With HSE06, we obtain for Ba4O6Zr (I4/mmm) a computed band gap of 3.9 eV.
With HSEsol, we obtain for F9FeGa2 (P-3c1) a computed band gap of 5.4 eV.
With DD-r2SCANH, we obtain for xenotime holmium orthophosphate (remark: 4f levels left out) a computed band gap of 9.9 eV.
Calculations on AlCu11La (C2/m) with r²SCAN yield a computed band gap of 0.0 eV.
With HSE06, we obtain for H8O8SnSr2 (P2_1/c) a computed band gap of 5.8 eV.
Calculations on N4SiSnZn2 (Pmn2_1) with HSE06 yield a computed band gap of 2.6 eV.
With r²SCAN, we obtain for CaIO6Y (P-31c) a computed band gap of 3.5 eV.
With HSE06, we obtain for GdGaO3 (Pnma) a computed band gap of 5.7 eV.
Calculations on N4Sr4Zr (P-1) with DD-r2SCANH with spin-orbit coupling yield a computed band gap of 2.3 eV.
With GW (G0W0 from r2SCAN), we obtain for In32O47S (C2) (start: r²SCAN) a computed band gap of 2.6 eV.
Calculations on Y2CI2 (P-3m1) with HSE06 yield a computed band gap of 1.1 eV.
With HSE06, we obtain for layered LiO2Rh a computed band gap of 3.4 eV.
Calculations on PbSn3Te4 (Pm-3m) with HSEsol (remark: without spin-orbit coupling) yield a computed band gap of 0.1 eV.
With G0W0 with spin-orbit coupling, we obtain for O6PbTi2 (C2/m) a computed band gap of 2.2 eV.
With HSE06, we obtain for In31PtS32 (P1) a computed band gap of 1.4 eV.
With r2SCAN+rVV10, we obtain for CuNdS2 (P2_1/c) (remark: 4f levels left out) a computed band gap of 1.4 eV.
With r2SCAN+rVV10, we obtain for Tl2CdSiTe4 (I-42m) a computed band gap of 0.9 eV.
With HSE06, we obtain for AsCu3Se4 (I-42m) a computed band gap of 0.0 eV. Measurements on AsCu3Se4 (I-42m) find a band gap of 0.88 eV (298 K).
With G0W0 with spin-orbit coupling, we obtain for Y3IrO6 (R-3) a computed band gap of 3.9 eV.
Calculations on diopside (CaMgSi2O6) (C2/c) with DD-r2SCANH yield a computed band gap of 9.1 eV.
With G0W0 with spin-orbit coupling, we obtain for BeCdSi2P4 (I-4) a computed band gap of 2.2 eV.
Calculations on AgLaLiTe4 (P4/nmm) with HSE06 yield a computed band gap of 0.0 eV.
Calculations on InNaTe2 (I4/mcm) with DD-RSH-CAM with spin-orbit coupling yield a computed band gap of 1.5 eV.
Calculations on Ag2Nb4O11 (Cc) with HSE06 yield a computed band gap of 3.6 eV. In the lab, Ag2Nb4O11 (R3c) shows a band gap of 3.1 eV.